1. Cd₃PBrI₂ in #6, -1.5% uniaxial strain along [010]: CHGNet 0.3.0 (machine-learned potential) cell volume per atom 37 Å³ per atom
2. AuCu₂PSe₄ in #121: PBEsol cell volume per atom 21 Å³ per atom
3. In2Al2AsP3 in P3m1: optB88-vdW cell volume per atom 24 Å³ per atom
4. LaIrZn in #187, +0.8% uniaxial strain along [1-100]: SOGGA cell volume per atom 21 Å³ per atom
5. tin monosulfide in #156, -0.75% biaxial strain in the (0001) plane: r²SCAN+rVV10 cell volume per atom 27 Å³ per atom [experiment: unstrained SnS (Pnma): volume = 24.19 Å³/atom (diffraction)]
6. TiMoCN in I-4m2: vdW-DF3-opt1 cell volume per atom 10 Å³ per atom
7. CuAu-type copper indium sulfide: PET-OMat-S (machine-learned potential) cell volume per atom 22 Å³ per atom [experiment: CuInS2 (I-42d): volume = 21.22 Å³/atom (diffraction)]
8. In₂AlP₂As in #8, at 0.5 GPa: HSE06 cell volume per atom 25 Å³ per atom
9. TaPt₅ in #12: EAM (force field) cell volume per atom 16 Å³ per atom
10. NaSrZnBi in #44: PET-OMat-S (machine-learned potential) cell volume per atom 30 Å³ per atom
11. Ir2PtNiAl2 in P4mm: HSE06 cell volume per atom 13 Å³ per atom
12. ordered Na₃InAs₁.₅P₀.₅ in #8: PET-OMat-S (machine-learned potential) cell volume per atom 27 Å³ per atom